PET-MAD-S 1.6+D3(BJ) (machine-learned potential) predicts that ZnSiO3 [C2/m] (+2% uniaxial strain along [010]) has a volume of 9.4 Å³ per atom. In the lab, unstrained ZnSiO3 (C2/c) shows a volume of 11.05 Å³/atom (diffraction).
PBE predicts that AlN [F-43m] (-1% uniaxial strain along [001]) has a volume of 10.6 Å³ per atom. Experiment gives unstrained AlN (P63mc) a volume of 10.43 Å³/atom (diffraction).
r2SCAN+rVV10 predicts that Pb2HfTiO6 [P4/mmm] has a volume of 13.0 Å³ per atom.
PBEsol predicts that zinc sulfide (ZnS) [P63mc] (P = 12 GPa) has a volume of 17.1 Å³ per atom. In experiments on ZnS (4-layer polytype, P63mc) at ambient pressure, the volume is 19.81 Å³/atom (diffraction).